Simulation summary

crystal	space group	case	functional	remark	calculated smallest direct gap [eV]	measured
Al2 Ga1 In1 O6	No. 146	-1% uniaxial strain along [0001]	HSE06@PBE	-	5.185	-
GaAl$_2$N$_3$ (gallium aluminum nitride)	#119	-	GW (G₀W₀@PBE)	-	4.738	GaAl2N3 (alloy, P63mc): band gap = 4.87 eV (film, optical transmittance and reflectance)
Ga$_5$P$_2$As$_3$	#8	under uniaxial strain of +1.5% in the [100] direction	HSE06@PBE	-	1.674	unstrained GaAs0.6P0.4 (alloy, F-43m): band gap = 1.91 eV (300 K)
Cd$_4$SSe$_2$Te	#156	-2% isotropic strain within the (0001) plane	TASK	-	1.214	-
LiAgF$_2$ (lithium silver fluoride)	#122	-	PBEsol	-	1.211	-
Li$_2$TaNbO$_6$ (lithium tantalum niobium oxide)	#148	under biaxial strain of +2.4% in the (0001) plane, other dimensions fixed	PBEsol0	-	5.002	-
MoS$_2$ (molybdenum disulfide)	-	sheet, uniaxially strained by +2% along a shortest lattice vector, transverse dimensions unchanged	HSE06	-	2.016	-
Hf$_2$S$_3$O	#4	+1.2% isotropic strain within the (001) plane	HSE06@PBE	-	2.606	-
Pb2CdCl6	I4/mmm	-	LDA	-	2.496	-
wurtzite lithium bromide	-	under uniaxial strain of -1.5% in the [1-100] direction	r2SCAN	-	5.592	unstrained LiBr (Fm-3m): band gap = 7.6 eV
GeBi3SbTe7	P3m1	+2.4% biaxial strain in the (0001) plane, other dimensions held	LDA	-	0.400	-
GeSi4	Cm	-	HSE06@PBE	-	1.511	-
Pb5Sn5S6Te4	Cm	+2.4% biaxial strain in the (100) plane	PBEsol	doubtful: the gap is so narrow that the bands may be crossed or inverted	0.101	-
ScGe2SbSe5	P3m1	-	GW (G₀W₀@PBE)	-	0.926	-
HT-lithium cobalt oxide	-	-	GW (G₀W₀@PBE)	-	2.091	-
SrAl$_2$HfO$_6$ (strontium aluminum hafnium oxide)	#155	-	PBEsol	-	3.739	-
GaB$_2$N$_2$P	#156	5 GPa	HSE06@PBE	-	2.373	-
Ga$_2$AlAs$_3$ (gallium aluminum arsenide)	#156	-	PBEsol	-	0.703	-
CdZnSSe	#156	-2.25% isotropic strain within the (0001) plane	LDA	-	0.454	Cd0.5Zn0.5S0.5Se0.5 (wurtzite, P63mc): band gap = 2.45 eV (film, 300 K, optical transmission)
KNaNb2O6	R3m	+3.6% shear strain between [0001] and [1-100]	HSE03	-	3.309	-
HfSi2GeO8	Pm	-	PBE+U	-	3.962	-
Ga$_2$AlN$_3$ (gallium aluminum nitride)	#71	under uniaxial strain of -2% in the [100] direction	PBEsol	-	1.484	Ga2AlN3 (alloy, P63mc): band gap = 4.09 eV (film, photoluminescence peak)
CsPbClI2	Pmmm	at 3 GPa	PBE	-	2.373	-
Na$_3$BiO$_4$ (sodium bismuth oxide)	#65	-	HSE06@PBE	-	2.424	Na3BiO4 (monoclinic, P2/c): band gap = 2.61 eV (powder)
CdZnSe$_2$ (cadmium zinc selenide)	#160	-	HSE06@PBE	-	1.588	CdZnSe2 (alloy, F-43m): band gap = 2.1 eV (experimental value quoted from Adachi's 2009 compilation)
Na$_2$O (sodium oxide)	#224	keeping the Ag$_2$O lattice	RPBE	-	0.850	-
CsLiH$_4$SO$_5$	#8	+3% isotropic strain within the (001) plane	HSE06@PBE	-	5.940	-
Sb$_2$Te$_3$ (antimony telluride)	#166	-	r2SCAN+rVV10	-	0.301	-
InGa$_3$Se$_4$ (indium gallium selenide)	#156	-	PBE+D3(BJ)	-	0.536	-
MgZnSe2	R-3m	+1% uniaxial strain along [0001]	HSE06@PBE	-	1.442	-
Sr3Ti2SnO9	P4/mmm	-2.4% uniaxial strain along [001]	PBEsol	-	2.239	-
W$_4$SSe$_7$	#6	-	r2SCAN+rVV10	-	1.220	-